Formula	Space group	System	Functional	Remark	Result	observed
LiRbS	P42/mmc	-	GW (G0W0@HSE06)	-	calculated band gap 3.34 eV	-
ScGaAl2N4	P-42m	-	DFT-PBEsol	-	bulk elastic modulus 180 GPa	-
Au2Y3Zn	P4/mmm	-	r2SCAN+SOC	-	V/N 22.8 Å³ per atom	-
BeHg2Te3	Cmc21	-	r2SCAN+D3(BJ)-ATM	-	calculated min. direct gap 0.821 eV	-
ZrSnO4	Cmmm	-	DFT-r2SCAN	-	mean high-frequency relative permittivity 4.318; direction-averaged n(0) 2.078	-
Ti6Nb2VZn3	Cmmm	+1.2% biaxial strain in the (001) plane	r2SCAN+SOC	-	DOS within ~0.4 eV of E_F 1.269 states/eV per atom; strain energy per atom 2.174 meV atom⁻¹; avg. in-plane stress (+ = tension) 1.627 GPa	-
BaTiN2	P4/nmm	-	DFT-PBEsol	-	bulk elastic modulus 114 GPa	-
CdMn4Se4Te	Cm	-	MACE-MPA-0 (machine-learned potential)	not the ground state	bulk elastic modulus 43 GPa	-
Cd5S3SeTe2Zn	Cm	-3% biaxial strain in the (010) plane	DFT-HSE06	-	V/N 27.3 Å³ per atom	-
O6ScSr2Ta	P4/mmm	-	DFT-PBEsol	-	ΔH_f -3.27 eV/atom	-
4H-SnS2	P63mc	at 4.5 GPa	DFT (LDA)	-	calculated band gap 0.43 eV	SnS2 (4-layer polytype, P63mc) at ambient pressure: band gap = 2.22 eV (optical absorption)
ordered Ga0.5Al0.5As0.5Sb0.5	Pmm2	-	LAK	-	calculated min. direct gap 0.817 eV	-
Sr4PbTe3Se2	Cm	-	MACE-MPA-0 (machine-learned potential)	-	V/N 34.8 Å³ per atom	-
Ta3NbW2Ag2	Pmm2	-	DFT-r2SCAN	-	crystal density 14.62 g cm⁻³; average distance from each atom to its closest neighbor 2.788 Å; a-axis lattice constant 3.286 Å; unit-cell parameter b 6.578 Å; lattice parameter c 6.408 Å; Ag-site bond length averaged over the 8 nearest neighbours 2.889 Å	-
MoTa3W4	Cmmm	-	optB88-vdW	doubtful: it includes the strain energy of another functional's geometry	ΔH_f -0.10 eV/atom	-
BeHgS2	Cm	-	PET-OMat-S (machine-learned potential)	-	bulk elastic modulus 67 GPa	-
RbY2InS4	P-6m2	-1% biaxial strain in the (11-20) plane	optB88-vdW	-	strain energy per atom 1.662 meV atom⁻¹; avg. in-plane stress (+ = tension) -0.941 GPa	-
AgAuSn	I4mm	-	AM05	doubtful: the k-mesh, or the interpolation on it, may be too coarse	DOS within ~0.2 eV of E_F 0.292 states/eV per atom; avg. Fermi velocity v_F 9.986 10⁵ m/s	-
Au4Pd3	I4/mmm	-	DFT-r2SCAN	-	ΔH_f -0.07 eV/atom	-
ordered In2Se0.5S2.5	Cm	-	rVV10	-	V/N 24.3 Å³ per atom	-
AlNiSb	F-43m	-	DFT-PBEsol	-	minimum optical phonon frequency ω_min at the Γ point (imaginary modes negative) 204.0 cm⁻¹	-
ordered Cd0.5Mg0.5S0.5Se0.5	P-4m2	-	r2SCAN+D4	-	mean high-frequency relative permittivity 4.865; direction-averaged n(0) 2.206; birefringence Δn (n_e − n_o) -0.014	-
Mg3BN3	P63/m	at 3 GPa	DFT-r2SCAN	-	a-axis lattice constant 5.995 Å; lattice parameter c 4.425 Å; crystal density 3.032 g cm⁻³; average distance from each atom to its closest neighbor 1.731 Å; shortest center-to-vertex distance in the N coordination polyhedron 1.497 Å; longest N bond length in the first coordination shell 1.497 Å	Mg3BN3 (tetragonal, high-pressure phase): density = 2.8 g/cm³ (calculated from lattice parameters)
CdO2Rb2	Ibam	-	r2SCANh	-	V/N 21.1 Å³ per atom	-